{"formula": "Ge4S2SeTe", "sg": "P4mm", "xc": "SevenNet-0 (machine-learned potential)", "lowest optical phonon at the zone centre (negative if imaginary) [cm⁻¹]": -159.5}
{"formula": "Ca2ZrFeO6", "sg": "Fm-3m", "case": "same cell size and shape as Ba2ZrFeO6", "xc": "HSE", "lowest optical phonon at the zone centre (negative if imaginary) [cm⁻¹]": -435.3}
{"formula": "Ga2PSb", "sg": "R3m", "case": "[0001] axis strained by +2.4%, remaining dimensions unchanged", "xc": "DFT-LDA", "density of states within about 0.2 eV of the Fermi level [states/eV per atom]": 0.055}
{"formula": "AlSCl", "sg": "P3m1", "case": "+1% [1-100] uniaxial strain", "xc": "HSE06+D3", "calculated band gap [eV]": 4.90}
{"formula": "Ir3Ga2Al", "sg": "P4/mmm", "case": "+0.75% biaxial strain in the (001) plane", "xc": "GGA-PBEsol", "remark": "doubtful: the average over energy may be far from the value at the Fermi level itself, and can even change the other way", "density of states within about 0.2 eV of the Fermi level [states/eV per atom]": 0.422}
{"formula": "Sr2PbO4", "sg": "P21/m", "case": "at p = 4 GPa", "xc": "GGA-PBEsol", "lowest optical phonon at the zone centre (negative if imaginary) [cm⁻¹]": -142.2, "mean electronic relative permittivity": 4.092, "long-wavelength refractive index (mean over directions)": 2.023}
{"formula": "VPdGa2", "sg": "P4/mmm", "case": "same cell size and shape as VNiGa2", "xc": "r²SCAN", "calculated band gap [eV]": 0.00}
{"formula": "wurtzite CdO", "sg": "P63mc", "xc": "HSE", "volume [Å³/atom]": 16.3, "experiment": "CdO (Fm-3m): volume = 12.94 Å³/atom (diffraction)"}
{"formula": "Sc2AuAl3", "sg": "R-3m", "xc": "MACE-MPA-0 (machine-learned potential)", "volume [Å³/atom]": 18.0}
{"formula": "Ru2GeZn", "sg": "P4/mmm", "xc": "r²SCAN", "phonon-limited resistivity at 300 K [μΩ cm]": 16.7}
{"formula": "K5AuBi2", "sg": "R-3m", "xc": "HSE", "density [g/cm³]": 4.285, "mean distance to the nearest neighbour [Å]": 3.308, "lattice constant a [Å]": 6.069, "lattice constant c [Å]": 29.54, "mean distance from the Bi site to its first shell of neighbours [Å]": 2.735}
{"formula": "KAu2SbSe4", "sg": "I-42m", "xc": "BEEF-vdW", "remark": "doubtful: it relaxed to a cell whose proportions differ from the given one's by over 8%", "volume [Å³/atom]": 30.1}
{"formula": "Ti2NiAl3", "sg": "R-3m", "xc": "GGA-PBEsol", "bulk modulus [GPa]": 137}
{"formula": "Ca2Si3GeO10", "sg": "P-1", "xc": "rigid-ion Morse (force field)", "transverse speed of sound in a polycrystal [km/s]": 4.158, "elastic Debye temperature [K]": 626.9}
{"formula": "In3BSbPAs2", "sg": "Cm", "xc": "GGA-PBEsol", "density of states within about 0.2 eV of the Fermi level [states/eV per atom]": 0.115, "shear modulus (Hill average) [GPa]": 23.83, "Young's modulus (Hill average) [GPa]": 63.03, "Poisson's ratio (Hill average)": 0.323, "Vickers hardness (empirical estimate) [GPa]": 3.598, "longitudinal speed of sound in a polycrystal [km/s]": 4.052}
{"formula": "Sc2Rh3In2", "sg": "R-3m", "xc": "r²SCAN", "resistivity from phonons at 300 K (in the basal plane) [μΩ cm]": 14.64, "resistivity from phonons at 300 K (along c) [μΩ cm]": 12.67, "electron-phonon coupling constant λ": 0.215, "electrons' mean free path at 300 K [nm]": 12.19}
{"formula": "Ba2OsBiO6", "sg": "R-3", "case": "at p = 1.5 GPa", "xc": "AM05", "remark": "not the ground state", "volume [Å³/atom]": 15.1}
{"formula": "Fe3Ni2", "sg": "C2/m", "xc": "r²SCAN", "density of states within about 0.2 eV of the Fermi level [states/eV per atom]": 0.821, "spin polarisation near the Fermi level [%]": -66.78, "shear modulus (Hill average) [GPa]": 59.00, "Young's modulus (Hill average) [GPa]": 160.2, "largest spin moment on one atom [μB]": 2.900, "Poisson's ratio (Hill average)": 0.358, "experiment": "Fe0.60Ni0.40 (alloy, Fm-3m): shear modulus = 72 GPa (paramagnetic-state modulus); Fe0.6Ni0.4 (alloy, Fm-3m): ordered moment = 2.44 μB (polycrystal, for Fe, 298 K, disordered, neutron scattering)"}
{"formula": "Hf2Ti2O", "sg": "P4/mmm", "case": "[110] axis strained by +2%, remaining dimensions unchanged", "xc": "PET-OMAD-S (machine-learned potential)", "lowest optical phonon at the zone centre (negative if imaginary) [cm⁻¹]": 124.4}
{"formula": "NbMnTe4", "sg": "P2/m", "xc": "vdW-DF-cx", "net moment [μB/atom]": 0.63}
{"formula": "WNbMo6", "sg": "Amm2", "xc": "HSE", "remark": "doubtful: it includes the strain energy of another functional's geometry", "energy of formation [eV/atom]": -0.06}
{"formula": "Hf4CuGaC2", "sg": "P-6m2", "xc": "HSE", "remark": "doubtful: it includes the strain energy of another functional's geometry", "energy of formation [eV/atom]": -0.66}
{"formula": "CsRbK2S2", "sg": "P4mm", "xc": "HSE", "calculated smallest direct gap [eV]": 3.105}
{"formula": "φ-AgIn2", "case": "-1.5% (110) biaxial strain", "xc": "HSE", "calculated band gap [eV]": 0.00, "experiment": "unstrained AgIn2 (C16, I4/mcm): band gap = 0 eV (a metal, no gap)"}